Calculated properties

Task: estimate the DFT (r2SCAN) result for bismuth vanadium tetraoxide (BiVO₄) (Ama2, orthorhombic).
Answer: calculated smallest direct band-gap energy Eg,dir 2.48 eV

Task: estimate the r2SCANh result for MnLiAs (P4/nmm, tetragonal).
Answer: calculated smallest direct band-gap energy Eg,dir 1.92 eV, calculated density 4.20 g/cm3 and ΔE vs. competing phases 31 meV per atom
In experiments on it, the density is 4.02 g/cm³ (LiMnP type, measured density).

Task: estimate the hybrid DFT (HSE06) result for RbLuSb2O7 (Imma).
Answer: calculated smallest direct band-gap energy Eg,dir 3.60 eV

Q: What does r2SCAN+U give for NiLu₂O₄ (P-1, triclinic)?
A: The calculated smallest direct band-gap energy Eg,dir is 2.44 eV.

Q: What does r2SCAN+rVV10 give for LaP₂O₆F (P-1, triclinic)?
A: The calculated smallest direct band-gap energy Eg,dir is 5.62 eV.

Q: What does hybrid DFT (HSE06) give for BaPoO₃ (R3c, rhombohedral)?
A: The calculated smallest direct band-gap energy Eg,dir is 2.94 eV.

Q: What does hybrid DFT (HSE06) give for BeB₄C₂N₂ (Pnma, orthorhombic)?
A: The calculated smallest direct band-gap energy Eg,dir is 1.31 eV.

Q: What does hybrid DFT (HSE06) give for Y₃O₃TeCl (R3m, rhombohedral)?
A: The calculated smallest direct band-gap energy Eg,dir is 1.61 eV and the calculated Eg^SOC is 1.27 eV.

Task: estimate the r2SCAN+rVV10 result for Cd3TeO5 (P-1).
Answer: calculated smallest direct band-gap energy Eg,dir 0.77 eV

Q: What does hybrid DFT (HSE06) give for LiLuN₄O₁₂ (P1, triclinic)?
A: The calculated smallest direct band-gap energy Eg,dir is 5.34 eV, the calculated density is 2.41 g/cm3 and the ΔE vs. competing phases is -2 meV per atom.

Task: estimate the hybrid DFT (HSE06) result for anatase-type zirconium(IV) oxide.
Answer: calculated smallest direct band-gap energy Eg,dir 5.78 eV and calculated Eg^SOC 5.55 eV
Experimentally, ZrO2 (monoclinic, P21/c) has a smallest direct gap of 5.3 eV (electron energy loss spectroscopy). Experimentally, ZrO2 (phase not stated) has a band gap of 5.8 eV (gate oxide).

Q: What does r2SCANh give for lithium iron sulfate fluoride (LiFe(SO₄)F) (P-1, triclinic)?
A: The calculated smallest direct band-gap energy Eg,dir is 2.88 eV, the calculated density is 3.36 g/cm3 and the ΔE vs. competing phases is 20 meV per atom.
Experimentally, LiFe(SO4)F (triclinic, P-1) has a density of 3.23 g/cm³.

Q: What does hybrid DFT (HSE06) give for ZrAl₂O₅ (Pmmn, orthorhombic)?
A: The calculated smallest direct band-gap energy Eg,dir is 5.26 eV and the calculated Eg^SOC is 5.26 eV.

Task: estimate the hybrid DFT (HSE06) result for VOI (Pmmn, orthorhombic).
Answer: calculated smallest direct band-gap energy Eg,dir 1.89 eV

Task: estimate the DFT (r2SCAN) result for Ca2Bi2(PO4)3Cl (Cm).
Answer: calculated smallest direct band-gap energy Eg,dir 4.89 eV

Q: What does DFT (r2SCAN) give for LiSi3N4 (Cmc21)?
A: The calculated smallest direct band-gap energy Eg,dir is 3.93 eV.

Q: What does r2SCAN+U give for Fe₃LaSr₂O₉ (P-3c1, trigonal)?
A: The calculated smallest direct band-gap energy Eg,dir is 0.29 eV.

Task: estimate the r2SCAN+rVV10 result for Ti₃S₄F (P2₁/c, monoclinic).
Answer: calculated smallest direct band-gap energy Eg,dir 0.42 eV

Q: What does hybrid DFT (HSE06) give for Ge2SeS (R3m)?
A: The calculated smallest direct band-gap energy Eg,dir is 0.68 eV and the calculated Eg^SOC is 0.67 eV.
Experimentally, Ge2SeS (alloy, Pnma) has a smallest direct gap of 1.38 eV (polarised absorption and photoreflectance) and a band gap of 1.28 eV (optical absorption).

Task: estimate the r2SCANh result for TeO3 (R-3c).
Answer: calculated smallest direct band-gap energy Eg,dir 2.93 eV, calculated Eg^SOC 2.91 eV, calculated density 6.41 g/cm3 and ΔE vs. competing phases -55 meV per atom
In experiments on TeO3 (R-3c), the band gap is 3.25 eV (VF3-type rhombohedral (phase I, beta-TeO3), powder) and the density is 5.08 g/cm³ (288 to 298 K).

Q: What does hybrid DFT (HSE06) give for diboron trioxide (B₂O₃) (Fdd2, orthorhombic)?
A: The calculated smallest direct band-gap energy Eg,dir is 8.68 eV.

Task: estimate the HSE06+D3 result for FeLa₂S₄ (P2₁/m, monoclinic).
Answer: calculated smallest direct band-gap energy Eg,dir 1.31 eV and calculated density 4.91 g/cm3
Experimentally, FeLa2S4 (monoclinic superstructure) has a density of 4.98 g/cm³ (X-ray density, X-ray diffraction).

Task: estimate the r2SCAN+U result for chromic fluoride (CrF₃) (P2₁/c, monoclinic).
Answer: calculated smallest direct band-gap energy Eg,dir 3.48 eV

Q: What does hybrid DFT (HSE06) give for CrCa₃O₄ (Pmmm, orthorhombic)?
A: The calculated smallest direct band-gap energy Eg,dir is 2.21 eV.